| Formula | Space group | Case | Method | Remark | Computed min. direct gap [eV] | experiment |
|---|---|---|---|---|---|---|
| Mg2SnGeO6 | Cm, no. 8 | (100) plane strained biaxially by -1.5% | HSE06@PBE | - | 2.253 | - |
| SnO | - | sheet, +1.2% biaxial strain in its plane | r2SCAN | - | 3.626 | - |
| 8H-SiC | P63mc | -1.5% uniaxial strain along [0001] | HSE06+D4 | - | 3.854 | unstrained SiC (cubic, F-43m): smallest direct gap 6.0 eV (300 K) |
| rutile-type SiO2 | - | [110]–[001] shear strain: +0.75% | HSE06@PBE | - | 7.516 | unstrained SiO2 (P42/mnm): optical gap 8.75 eV (single crystal, 290 K, optical absorption threshold) |
| K2AgGaCl6 | Fm-3m | -0.5% biaxial strain in the (111) plane | GLLB-SC | - | 1.958 | - |
| Cs2Ge2Cl3Br3 | P-4m2, no. 115 | P = 1.5 GPa | HSE06 | - | 1.084 | - |
| Cd2Mg2S3Te | P3m1, no. 156 | - | HSEsol | - | 1.050 | - |
| GeSc2SeTe3 | Imm2 | +1.5% uniaxial strain along [001] | PBEsol | doubtful: the gap is so narrow that the bands may be crossed or inverted | 0.207 | - |
| GeSiN2O | Cm, no. 8 | (001) plane strained biaxially by -1.2% | PBE0 | - | 6.551 | - |
| Ge2SiN4 | Cc, no. 9 | - | LDA | - | 2.732 | - |
| SrFCl | P4/nmm, no. 129 | at the lattice parameters of BaFCl | PBEsol | - | 4.835 | - |
| tetragonal perovskite KNbO3 | - | - | PBE0@PBE | - | 4.965 | - |
| GaAl3N4 | Cm, no. 8 | -2.25% biaxial strain parallel to (001), zero out-of-plane strain | HSE06@PBE | - | 5.248 | Al0.75Ga0.25N (alloy, wurtzite, P63mc): band gap 5.25 eV (film, 300 K, deep-UV photoluminescence) |
| Si2GeSn | P-4m2 | - | PBE | doubtful: the gap is so narrow that the bands may be crossed or inverted | 0.172 | - |
| SnPbCd2Zn4Te8 | Pm, no. 6 | (010) plane strained biaxially by +1.2% | HSE06@PBE | - | 1.806 | - |
| KBe2BO3F2 | R32, no. 155 | P = 10 GPa | GW (G0W0 from PBE) | - | 11.37 | KBe2BO3F2 (R32) at ambient pressure: optical gap 9.7 eV (7 K, lowest) |
| BAl3P2As2 | P3m1, no. 156 | - | GW (G0W0 from PBEsol) | - | 1.324 | - |
| CaAl2HfO6 | R32, no. 155 | - | HSE06 | - | 5.502 | - |
| rock-salt MgO | - | - | HSE06@PBE | - | 6.239 | band gap 7.5 eV (rocksalt, direct) |
| Ti2Pt2GeSi | P-4m2, no. 115 | - | B3LYP | - | 2.079 | - |
| MgZn2O3 | Cm, no. 8 | Cm ordered phase, 50% dissimilar pairs | HSE06@PBE | - | 3.507 | MgZn2O3 (alloy, P63mc): band gap 3.99 eV (film, optical transmission) |
| Sn2SSe | Pmn21, no. 31 | (010) plane strained biaxially by -2% | GLLB-SC | - | 1.076 | - |
| hieratite (K2SiF6) | - | +1.6% [001] uniaxial strain, lateral dimensions fixed | PBE+D3 | - | 7.291 | unstrained K2SiF6 (Fm-3m): optical gap 9.6 eV (powder, 7.3 K, exciton peak in synchrotron VUV luminescence excitation spectrum) |
| NaAg4Cl5 | C2/m, no. 12 | at the lattice parameters of NaAg4Br5 | PBE | - | 1.579 | - |
| chalcopyrite CdSiAs2 | I-42d, no. 122 | - | LDA | - | 0.652 | band gap 1.6 eV (chalcopyrite, 298 K) |
| Ga4PN3 | P-43m | on the lattice of Al4PN3 | HSEsol | - | 0.710 | - |
| In6Te3SeS2 | - | sheet | HSE06@PBE | - | 1.931 | - |
| Li2NbBiO6 | R-3, no. 148 | - | HSE06@PBE | - | 3.231 | - |
| WMo3S8 | Imm2 | -2% uniaxial strain along [001] | GFN1-xTB (tight binding) | doubtful: it relaxed to a cell whose proportions differ from the given one's by over 8% | 1.335 | - |
| SnGe2SiO8 | C2, no. 5 | - | HSE06@PBE | - | 4.755 | - |
| NaCl-type CsBr | - | - | PW91 | - | 4.503 | CsBr (CsCl type, Pm-3m): band gap 7.3 eV (mostly low-temperature values) |
| ZrTiO4 | I-4m2, no. 119 | - | LDA | - | 2.481 | ZrTiO4 (alloy, Pbcn): band gap 3.65 eV (diffuse reflectance at room temperature) |